Simulation summary

Mg1 Se3 Si1 Te1 Tl2 (space group Cm) was studied in DFT (LDA), where its hole mass (harmonic mean over directions) equals 0.407 m_e. Ba1 Ge4 Ni2 Sr1 Zn2 (space group C222) was studied in DFT (LDA), where its density of states within about 0.2 eV of the Fermi level equals 0.494 states/eV per atom. alpha-NiMoO₄ ((100)-plane biaxial strain: +0.8%) was studied in hybrid DFT (HSE06), where its largest spin moment on one atom equals 1.746 μB, its energy relative to the unstrained cell equals 1.049 meV/atom and its mean in-plane stress, positive in tension equals 1.710 GPa. Experiment gives unstrained NiMoO4 (C2/m) an ordered moment of 1.45 μB (for Ni, 1.5 K, neutron powder diffraction). Within SCAN, Ca2Au2AsSb (space group P3m1) (+2% biaxial strain in the (0001) plane) is found to have a calculated band gap of 0.00 eV. Ir1 Re3 (space group Pm3̄m) was studied in PET-OMat-S (machine-learned potential), where its shear modulus (Hill average) equals 171.7 GPa, its Young's modulus (Hill average) equals 442.1 GPa, its elastic constant C11 equals 491.7 GPa, its elastic constant C12 equals 275.0 GPa, its elastic constant C44 equals 233.7 GPa and its Poisson's ratio (Hill average) equals 0.288. Pb3CdS4 (space group Pmm2) was studied in hybrid DFT (HSE06), where its calculated band gap equals 0.90 eV. Ca1 Co1 O8 S2 (space group C2/m) (uniaxial [100] strain of +1%) was studied in PBEsol+U, where its largest spin moment on one atom equals 2.728 μB. Within rev-vdW-DF2, SbNO2Cl6 (space group Cmmm) is found to have a volume of 23.9 Å³/atom. Cs1 H1 Mo1 O9 Sb2 (space group P2₁/c) was studied in DFT (r2SCAN), where its volume equals 16.3 Å³/atom. Within hybrid DFT (HSE06), Ge2 Y1 (space group P6/mmm) (remark: doubtful: it includes the strain energy of another functional's geometry) is found to have a formation energy of -0.52 eV/atom. Ga2 Mg1 Pd5 (space group I4/mmm) was studied in DFT-PBEsol (remark: without LO-TO splitting), where its highest zone-center phonon equals 258 cm-1. Within DFT (r2SCAN), Al1 As1 O4 (space group C222₁) is found to have a transverse speed of sound in a polycrystal of 2.873 km/s and an elastic Debye temperature of 373.5 K. Ge1 Mn1 Ta1 V1 (space group F4̄3m) (cell parameters taken from VCrMnGe) was studied in DFT (r2SCAN), where its spin polarisation near the Fermi level equals -0.86 % and its largest spin moment on one atom equals 2.360 μB. Hf1 O8 Si2 Zr1 (space group Pm) was studied in SevenNet-l3i5 (machine-learned potential), where its volume equals 11.0 Å³/atom. Within DFT (r2SCAN), Ge3 Y1 (space group Cmcm) (at 2 GPa) is found to have a volume of 20.2 Å³/atom. Within DFT (r2SCAN), TlHgBr3 (space group Pm-3m) is found to have a lattice constant a of 5.533 Å, a density of 6.319 g/cm³ and a mean distance to the nearest neighbour of 2.996 Å. Within DFT (r2SCAN), Au (+1.5% equibiaxial strain in (111), other strain components zero) (remark: doubtful: two programs disagree under PBEsol) is found to have a reflectance at 589 nm of 71.77 %, a refractive index at 589 nm of 0.693, an extinction coefficient at 589 nm of 2.636 and a refractive index at 193 nm of 1.712. When unstrained Au (Fm-3m) is measured, the refractive index is 1.45 (at 400 nm). Within GW (G0W0@r2SCAN), Sc3Y2Ga2N7 (space group R3m) (on the lattice of Sc3In2Ga2N7) is found to have a calculated band gap of 0.94 eV. S5 Se3 Sn3 V1 (space group Cm) was studied in DFT-PBEsol, where its density of states within about 0.4 eV of the Fermi level equals 0.450 states/eV per atom, its spin polarisation near the Fermi level equals 41.27 % and its largest spin moment on one atom equals 0.844 μB. Pb3 S2 Se2 Zn1 (space group P3m1) was studied in DFT (LDA), where its electron effective mass equals 0.48 m_e. Co3 Sc2 Sn2 (space group R3m) was studied in PET-OMat-S (machine-learned potential), where its bulk modulus equals 117 GPa. Cr2 Hf3 Si4 Ti1 (space group Amm2) was studied in DFT (r2SCAN), where its density of states within about 0.2 eV of the Fermi level equals 0.453 states/eV per atom. Fe1 Mn3 Pt4 (space group I4/mmm) was studied in DFT-PBEsol (remark: not the ground state; without LO-TO splitting), where its highest zone-center phonon equals 266 cm-1. Within rVV10, CI2OS (space group P21/c) is found to have a bulk modulus of 10 GPa.